Computed values

PBE predicts that tetragonal sodium tetrasulfide in I-42d, #122 has a lattice parameter a of 9.687 Å, a c of 11.94 Å, a density ρ of 2.066 g/cc, an average distance from each atom to its closest neighbor of 2.349 Å and a min. internuclear distance of 2.076 Å. In the lab, NaS2 (I-42d) shows a = 9.596, c = 11.788 Å (tetragonal) and a density of 2.08 g/cm³. PBEsol gives AuAgI2 in R3m a lattice parameter a of 4.542 Å, a c of 22.09 Å, a density ρ of 7.050 g/cc, an average distance from each atom to its closest neighbor of 2.769 Å and a min. internuclear distance of 2.751 Å. PBEsol predicts that wurtzite cadmium oxide has a lattice parameter a of 3.638 Å and a c of 5.687 Å. r2SCAN predicts that TaReS2Te2 in Imm2 has a lattice parameter a of 7.097 Å, a lattice constant b of 7.598 Å and a c of 10.28 Å. PBE predicts that monoclinic ordered In0.5Ga1.5O3 in Cm, #8 has a lattice parameter a of 12.80 Å, a lattice constant b of 3.177 Å, a c of 6.010 Å and a cell angle beta (conventional cell) of 102.9 °. PBE predicts that trigonal Co1 Ni1 Pd1 in P3m1, #156 has a lattice parameter a of 2.632 Å, a c of 6.295 Å, a density ρ of 9.849 g/cc, an average distance from each atom to its closest neighbor of 2.508 Å and a min. internuclear distance of 2.446 Å. PBE+D3(BJ) gives monoclinic ordered InSe0.5S0.5 in Cm, #8 a lattice parameter a of 16.57 Å, a lattice constant b of 3.958 Å, a c of 12.25 Å, a density ρ of 5.088 g/cc, an average distance from each atom to its closest neighbor of 2.578 Å and a cell angle beta (conventional cell) of 123.9 °. PBEsol gives TiSn3S8 in R-3m a lattice parameter a of 7.331 Å, a c of 17.24 Å, a density ρ of 4.101 g/cc, an average distance from each atom to its closest neighbor of 2.498 Å and an avg. distance from Sn to its 6 NNs of 2.569 Å. PBEsol predicts that hexagonal Au1 La1 O2 in P6_3/mmc, #194 has a lattice parameter a of 3.849 Å and a c of 11.79 Å. PBEsol predicts that Al substituting for Co in Co3NiSi8 in Pm-3m (1 in 6) has a lattice parameter a of 5.394 Å, an average nearest-neighbor distance at the 8-coordinate dopant site of 2.487 Å and a ΔV_atom/V_atom of 4.289 %. PBEsol predicts that a lead-on-indium substitution (site 1 of 3) in orthorhombic ordered Sc0.5In0.5N in Pmm2, #25 (1 in 6) has a lattice parameter a of 3.261 Å, a lattice constant b of 4.619 Å, a c of 9.721 Å, an average nearest-neighbor distance at the 6-coordinate dopant site of 2.404 Å and a ΔV_atom/V_atom of 2.459 %. PBE gives ThCr2Si2-type BaRu2As2 a lattice parameter a of 4.195 Å, a c of 12.33 Å, a density ρ of 7.489 g/cc, an average distance from each atom to its closest neighbor of 2.648 Å and a min. internuclear distance of 2.437 Å. In experiments on BaRu2As2 (I4/mmm), a = 4.152, c = 12.25 Å (ThCr2Si2-type tetragonal, 300 K, powder XRD). PBEsol predicts that monoclinic ordered Ge0.5Si0.5O2 in Pc, #7 has a lattice parameter a of 5.034 Å, a lattice constant b of 7.060 Å, a c of 5.151 Å, a density ρ of 2.988 g/cc, an average distance from each atom to its closest neighbor of 1.666 Å and a cell angle beta (conventional cell) of 90.53 °. PBEsol gives MnPd2 in Pnma a lattice parameter a of 5.399 Å, a lattice constant b of 3.930 Å and a c of 8.039 Å. PBEsol gives a lanthanum-on-calcium substitution in cotunnite-type calcium hydride in Pnma, #62 (1 in 8) a lattice parameter a of 5.805 Å, a lattice constant b of 3.610 Å, a c of 6.740 Å, an average nearest-neighbor distance at the 9-coordinate dopant site of 2.417 Å and a ΔV_atom/V_atom of 2.835 %. r2SCAN+D3(BJ) predicts that a chlorine-on-sulfur substitution in 1T-hafnium disulfide (1 in 18) has a lattice parameter a of 3.618 Å, a c of 5.905 Å, an average nearest-neighbor distance at the 3-coordinate dopant site of 2.678 Å and a ΔV_atom/V_atom of -0.221 %.